HSE06 predicts that trigonal Sn2SrGe2 [P-3m1] (remark: without LO-TO splitting) has a top zone-centre optical mode of 178 cm⁻¹. PBEsol predicts that rhombohedral barium fluosilicate (BaSiF6) [R-3m] (+1% uniaxial strain along [0001]) (remark: without LO-TO splitting) has a top zone-centre optical mode of 697 cm⁻¹. PBEsol predicts that tetragonal Al3NiPtCo [P4mm] (remark: without LO-TO splitting) has a top zone-centre optical mode of 367 cm⁻¹. PBEsol gives rhombohedral Ga2In3P3Sb2 [R3m] (+3% uniaxial strain along [1-100]) (remark: without LO-TO splitting) a top zone-centre optical mode of 340 cm⁻¹. MACE-MPA-0 (machine-learned potential) predicts that rhombohedral Zn4Mg3O7 [R3m] (remark: without LO-TO splitting) has a top zone-centre optical mode of 573 cm⁻¹. rVV10 gives monoclinic Bi2SrO4 [C2/m] (+2% uniaxial strain along [001]) (remark: without LO-TO splitting) a top zone-centre optical mode of 629 cm⁻¹. PBEsol gives CsCl-type CoSc (remark: without LO-TO splitting) a top zone-centre optical mode of 224 cm⁻¹. r2SCAN gives tetragonal strontium molybdate(VI) (SrMoO4) [I4_1/amd] (remark: without LO-TO splitting) a top zone-centre optical mode of 936 cm⁻¹. In experiments on SrMoO4 (I41/a), the highest zone-centre phonon is 887 cm⁻¹ (powder, Raman).